First-principles data

r²SCAN predicts that CaO<sub>6</sub>SrTiZr (F-43m, No. 216) has a calculated direct gap E<sub>g</sub>,dir of 2.872 eV. GGA-PBE predicts that 2H-tungsten diselenide (+3% (0001) biaxial strain) has a calculated direct gap E<sub>g</sub>,dir of 1.225 eV. In the lab, unstrained WSe2 (P63/mmc) shows a smallest direct gap of 1.69 eV (0 K, reflectance of the A exciton).